Simulation summary

Q: What does SevenNet-0 (machine-learned potential) give for Ca₈Te₃SeF₈ (C2/m)?
A: The volume is 20 Å^3/atom.

In experiments on NbCo2Al (Fm-3m), the ordered moment is 0.67 μB (for Co).
Q: What does HSEsol give for Heusler NbCo₂Al?
A: The near-Fermi-level density of states (DOS, window half-width ≈ 0.2 eV) is 0.147 states/eV per atom, the spin polarisation near the Fermi level is 86.89 % and the largest atomic spin magnetic moment is 1.333 μB.